First-principles data

crystal & symmetry & system & method & remark & result & expt. \\
\hline
B2Al2P3As & Amm2 & - & PET-OMat-S (machine-learned potential) & - & heat of formation -0.2 eV atom⁻¹ & - \\
Ga$_{2}$In$_{2}$As$_{3}$Sb & P3m1 & - & vdW-DF-cx & - & heat of formation -0.2 eV atom⁻¹ & - \\
Co$_{9}$MoTa$_{2}$ & R3m & - & PW91 & - & density of states N(E) averaged over approximately E$_{F}$ ± 0.4 eV 0.954 states/eV per atom & - \\
tantalum dioxide & Fm$\bar{3}$m & under 6 GPa & LAK & - & calculated electronic band gap 0.0 eV & TaO2 (P42/mnm): band gap = 0.3 eV (film, spectroscopic ellipsometry) \\
In3Sb & Pmm2 & - & PBEsol & - & density of states N(E) averaged over approximately E$_{F}$ ± 0.2 eV 0.484 states/eV per atom; average Fermi velocity 7.610 10⁵ m/s & - \\
cubic perovskite calcium zirconium oxide & - & - & PBEsol & without LO-TO splitting & highest-frequency Γ mode without LO–TO splitting 607 cm⁻¹ & - \\
Zn$_{2}$SSe & P3m1 & under biaxial strain of +1% in the (11$\bar{2}$0) plane & PET-OMat-S (machine-learned potential) & - & atomic volume 22 Å³ per atom & - \\
Zr2NbN3 & Immm & - & PBE & - & atomic volume 12 Å³ per atom & - \\
Zn2SbBr & R-3m & same cell size and shape as Zn2AsBr & r2SCAN & doubtful & density of states N(E) averaged over approximately E$_{F}$ ± 0.2 eV 0.242 states/eV per atom; average Fermi velocity 9.260 10⁵ m/s & - \\
SrIn2Si2 & I4/mmm & on the lattice of SrAg2Si2 & r2SCAN+D4 & - & density of states N(E) averaged over approximately E$_{F}$ ± 0.2 eV 0.460 states/eV per atom & - \\
potassium fluorosilicate & Fm$\bar{3}$m & under biaxial strain of -0.5% in the (111) plane & LDA & - & atomic volume 13 Å³ per atom & unstrained K2SiF6 (Fm-3m): volume = 14.95 Å³/atom (298 K, diffraction) \\
wurtzite ZnSe & P63mc & - & RPBE & - & atomic volume 24 Å³ per atom & volume = 22.39 Å³/atom (diffraction) \\
cubic double perovskite FeCoLa$_{2}$O$_{6}$ & - & - & PBE & - & largest local spin magnetic moment μ$_{spin}$ 3.592 Bohr magnetons & - \\
ilmenite-type MnGeO3 & R-3 & -1.2% uniaxial strain along [0001] & HSE06 & - & calculated electronic band gap 3.5 eV & - \\
MoZrS$_{8}$ & P422 & - & SevenNet-l3i5 (machine-learned potential) & - & frequency of the lowest Γ-point optical mode (negative values denote imaginary frequencies) 76.73 cm⁻¹ & - \\
Nb$_{2}$W & P$\bar{3}$m1 & under biaxial strain of -0.5% in the (0001) plane & PBE & doubtful & average Fermi velocity 4.812 10⁵ m/s & - \\
Mg5ZnS6 & Cmmm & - & PBE+D4 & - & calculated electronic band gap 1.3 eV & - \\
NiCo$_{2}$FeB$_{2}$ & Cm & [010], [100] shear strain component = +3.6% & RPBE & - & net magnetization 0.6 μB per atom & - \\
Rh$_{3}$IrMn$_{11}$ & Fm$\bar{3}$m & - & PBE & - & lattice parameter a 12.06 Å & - \\
germanium & - & freestanding sheet & PBEsol & doubtful & density of states N(E) averaged over approximately E$_{F}$ ± 0.2 eV 0.142 states/eV per atom & - \\
Co$_{3}$VTi$_{2}$ & P3m1 & under 6 GPa & LDA & - & lattice parameter a 2.556 Å; lattice parameter c 12.23 Å; D$_{calc}$ 7.767 g/cc; mean nearest-neighbor separation 2.448 Å; average of the 12 shortest interatomic distances from the Co site 2.505 Å & - \\
orthorhombic platinum silicide & - & - & PBE & doubtful: it includes the strain energy of another functional's geometry & heat of formation -0.7 eV atom⁻¹ & formation enthalpy = -120 kJ/mol (298.15 K) \\
BiScO3 & R3m & - & PBE & - & calculated lowest direct band-gap energy E$_{dir}$ 3.372 eV & - \\
Ba2HfPbO6 & P4/mmm & -2.4% uniaxial strain along [001] & r2SCAN+SOC & - & atomic volume 15 Å³ per atom & - \\